Computed values

Q: What does r2SCAN meta-GGA give for CaLaY (I4mm, #107)?
A: The V/N is 38 Å³/atom.

Q: What does r2SCAN meta-GGA give for MgTiNi₁₄ (P4/mmm, #123)?
A: The V/N is 11 Å³/atom.

Task: estimate the r2SCAN meta-GGA result for YbSiF₇ (P2₁, #4).
Answer: V/N 12 Å³/atom

Q: What does r2SCAN meta-GGA give for ZrCrCo (Amm2, #38)?
A: The V/N is 15 Å³/atom.

Task: estimate the r2SCAN+rVV10 result for C₁₆H₇CuN₉ (P1̄, #2).
Answer: V/N 11 Å³/atom

Task: estimate the r2SCAN meta-GGA result for Ti₂CrRh (P4/mmm, #123).
Answer: V/N 14 Å³/atom

Q: What does r2SCAN meta-GGA give for HfTi₃C₂As₂ (P3m1, #156)?
A: The V/N is 14 Å³/atom.

Q: What does r2SCAN meta-GGA give for BaZn₅ (P6/mmm, #191)?
A: The V/N is 20 Å³/atom.

Q: What does r2SCAN+U+rVV10 give for Ca₂AgMnCl₈ (P2/m, #10)?
A: The V/N is 25 Å³/atom.

Task: estimate the r2SCAN meta-GGA result for Pt15ZnSn4 (P4/mmm).
Answer: V/N 16 Å³/atom

Q: What does r2SCAN+rVV10 give for Sr2Rh3PtBi4 (P-4m2)?
A: The V/N is 24 Å³/atom.

Task: estimate the r2SCAN+U result for PbCrO(BO₃) (Pnma, #62).
Answer: V/N 12 Å³/atom
Measurements on it find a volume of 12.00 Å³/atom (diffraction).

Task: estimate the r2SCAN meta-GGA result for Mg₃Pd₁₂Cu (P4/mmm, #123).
Answer: V/N 15 Å³/atom

Q: What does r2SCAN meta-GGA give for Eu(TeO₃)Cl (Pnma, #62)?
A: The V/N is 20 Å³/atom.

Task: estimate the r2SCAN+U result for Cr₂O₃ (R3̄, #148).
Answer: V/N 10 Å³/atom
In the lab, Cr2O3 (R-3c) shows a volume of 9.66 Å³/atom (diffraction).

Task: estimate the r2SCAN meta-GGA result for Ag2F3 (P4mm).
Answer: V/N 16 Å³/atom

Task: estimate the r2SCAN meta-GGA result for Y3Cu2Au (P4/mmm).
Answer: V/N 22 Å³/atom

Q: What does r2SCAN+rVV10 give for Ag2GeSbTe4 (P2/m)?
A: The V/N is 26 Å³/atom.

Task: estimate the r2SCAN meta-GGA result for Fr₂KCdF₆ (Fm3̄m, #225).
Answer: V/N 21 Å³/atom

Task: estimate the r2SCAN+rVV10 result for CsHgAuS₂ (Cmme, #67).
Answer: V/N 28 Å³/atom

Q: What does r2SCAN meta-GGA give for Na5SnP3 (P21/c)?
A: The V/N is 23 Å³/atom.
In experiments on Na5SnP3 (P21/c), the volume is 23.00 Å³/atom (diffraction).

Q: What does r2SCAN meta-GGA give for Pd2AuBi (P4/mmm)?
A: The V/N is 18 Å³/atom.

Task: estimate the r2SCAN+rVV10 result for RbHf₂Se₄ (C2/m, #12).
Answer: V/N 29 Å³/atom

Task: estimate the r2SCAN+rVV10 result for Cs₃La₃US₈ (R3̄m, #166).
Answer: V/N 34 Å³/atom